crystal & space group & system & theory & remark & result & expt. \\
\hline
Cu₂GeTeS₂ & Imm2 & Nb_Cu & the study of a defect (r2SCAN, against HSE06's band edges) & - & mid-gap defect formation energy in the most favourable chemical-potential limit 3.05 eV & - \\
Ni3Cu2Al & P-3m1 & - & r2SCAN, from the Fermi surface & - & average plasma frequency ωp 3.75 eV & - \\
Na-Pd-Sn compound NaPd₃Sn₂ & P6mm & Va_Pd⁰ & r2SCAN & - & vacancy-induced change in total magnetic moment 0.00 μB & - \\
Sr₂ZnN₂ (strontium zinc nitride) & I4/mmm & - & r2SCAN & no self-trapped carrier was found & hole self-trapping energy 0.00 eV & - \\
Ca₅Sn₃O (calcium tin oxide) & I4/mcm & (111) facet & r2SCAN & - & surface formation energy 0.70 J m⁻² & - \\
Ni-Ag-Sn compound NiAgSn₂ & P3̄m1 & - & r2SCAN & - & volumetric mass density 8.46 g/cc; energy above the convex hull of competing phases 41 meV/atom; atomization energy per atom 3.57 eV/atom; DOS(EF) 0.38 per eV per atom & - \\
Sc2SBr2 & R-3m & - & optB86b-vdW & - & interlayer slip barrier per unit area 1.02 meV/Å^2; energy barrier for interlayer sliding at the more resistant gap if two exist 1.02 meV/Å^2 & - \\
Y3In5 & Cmcm & (111) surface & r2SCAN & - & surface formation energy 0.90 J m⁻² & - \\
CoRu₁₁O₄₈ (cobalt ruthenium oxide) & P1 & - & r2SCAN+rVV10 & - & formation enthalpy -0.61 eV/atom & - \\
Zn₁₅IrO₁₂S₄ & Cm & - & r2SCAN & the magnetic order is undecided & magnetic moment 0.03 μ_B/atom & - \\
V-Ni-Pt compound VNi₄Pt₄ & I4/mmm & - & r2SCAN & - & magnetic moment 0.28 μ_B/atom & - \\
TaReO₆ (tantalum rhenium oxide) & P2₁/m & - & TASK & - & calculated TASK band gap indirectness (E_dir − Eg) 0.05 eV & - \\
Y-Mn-Al compound YMn₄Al₈ & I4/mmm & - & r2SCAN & - & magnetic moment 0.00 μ_B/atom & - \\
ordered Mg₀.₅Hg₀.₅SnP₂ & I4̄ & - & HSE06 & - & calculated minimum vertical gap between the valence and conduction bands 1.30 eV; calculated band gap including spin-orbit coupling 1.27 eV & - \\
Zr₂GaC (zirconium gallium carbide) & P6₃/mmc & - & LDA & - & shear modulus 95 GPa; modulus of elasticity 234 GPa & - \\
Mg₂CdSe₃ (magnesium cadmium selenide) & Cc & Gaᵢ & a hydrogen-like model (on r2SCAN+rVV10's band mass) & a hydrogen-like estimate & donor ionization energy ΔED from the conduction band edge 0.05 eV & - \\
Ti₂SiAsTe₂ & P4̄m2 & - & r2SCAN & - & shear modulus 28 GPa; modulus of elasticity 68 GPa & - \\
Pd-In-Al compound Pd₅InAl₂ & Cmmm & (131) facet & r2SCAN & - & work function Φ 4.34 eV & - \\
Co-Ni compound CoNi & Pmma & - & r2SCAN & - & formation enthalpy -0.02 eV/atom & - \\
PbBr4 & P21/c & - & r2SCAN+rVV10 & - & calculated band gap 1.51 eV & - \\
Ba₇PdAl₁₆O₃₂ (barium palladium aluminum oxide) & P1 & - & r2SCAN0 & the magnetic order is undecided & maximum local magnetic moment 1.33 μB; volume magnetization μ0M 0.03 T & - \\
Mg-Ga-Sn compound Mg₆GaSn₂ & P6̄2m & (202̄1) facet & r2SCAN & - & surface formation energy 0.74 J m⁻² & - \\
HfZr₂C₂ (hafnium zirconium carbide) & Fddd & - & r2SCAN & - & magnetic moment 0.00 μ_B/atom & - \\
Zn3SeS2 & Cc & - & an optimally tuned hybrid (PBE-based, with a spin-orbit correction) & - & calculated difference between the minimum direct gap and the fundamental gap with the optimally tuned hybrid functional 0.00 eV & - \\
Mo & Im-3m & (110) surface & r2SCAN+rVV10 & - & work function Φ 4.69 eV & work function 4.95 eV ((110) face) \\
Li-Ag-In compound LiAg₁₄In & Amm2 & - & r2SCAN & - & average volume per atom 17.4 Å^3/atom & - \\
NZP (sodium dizirconium tris(phosphate)) & - & - & r2SCAN & - & energy of the self-trapped electron level below the conduction band edge 1.99 eV; EST (electron) 0.86 eV; E_CBM − E_level for an electron self-trapped on zirconium 1.99 eV & - \\
Rh-Cu-Al compound Rh₃CuAl₂ & P3̄m1 & - & r2SCAN & - & shear modulus 103 GPa; modulus of elasticity 266 GPa & - \\
calcite-type zinc(II) carbonate(101̄4) surface & - & - & HSE06, as a correction to r2SCAN+rVV10 & - & HSE06 ionization potential of the most stable surface 8.29 eV; electron affinity χ calculated with HSE06 2.43 eV & - \\
ScNi6Ge4 & R-3m & - & r2SCAN & the magnetic order is undecided & magnetic moment 0.11 μ_B/atom & - \\
HfMn2Ga5 & I4/mmm & - & r2SCAN & - & formation enthalpy -0.32 eV/atom & - \\
SrLa₁₇Sc₆O₃₆ (strontium lanthanum scandium oxide) & P1 & (100) facet & r2SCAN & - & surface formation energy 1.03 J m⁻² & - \\